Simulation summary

formula, symmetry, system, measured, theory, remark, volume [Å³ per atom]
zinc-blende AlP, "F-43m, No. 216", under biaxial strain of -1.2% in the (110) plane, -, LDA, -, 19.8
MnCo2Ni, Pmm2, -, -, PBE, -, 11.1
monoclinic NbTaO5, "P2/m, No. 10", under biaxial strain of -0.5% in the (100) plane, -, PBEsol, -, 12.2
tetragonal TiO2, "P42/nmc, No. 137", -, TiO2 (P42/mnm): volume 10.41 Å³/atom (diffraction), PET-MAD-S 1.6 (machine-learned potential), -, 9.9
orthorhombic MnTiB3C, "Pbam, No. 55", -, -, PBE, -, 8.1
orthorhombic CrTa5C6, "Cmmm, No. 65", -, -, MACE-MPA-0 (machine-learned potential), -, 10.8
rhombohedral Mo3WNb3, "R3m, No. 160", under biaxial strain of +3% in the (0001) plane, -, PET-OMAD-S (machine-learned potential), -, 17.4
AgAlMo2O8, P2/c, -, -, optB88-vdW, -, 11.6
monoclinic ZrGeO4, "P2/c, No. 13", -, ZrGeO4 (I41/a): volume 10.41 Å³/atom (diffraction), CHGNet 0.3.0 (machine-learned potential), -, 12.7
tetragonal Hf2TiC2N, "I4mm, No. 107", under uniaxial strain of -4.5% in the [110] direction, -, PBEsol, -, 10.9
tetragonal Co2CuTa, "P4/mmm, No. 123", -, -, SevenNet-0 (machine-learned potential), doubtful: it relaxed to a cell whose proportions differ from the given one's by over 8%, 12.4
Ti2C, Fd-3m, +3% biaxial strain in the (001) plane, -, r2SCAN, -, 13.7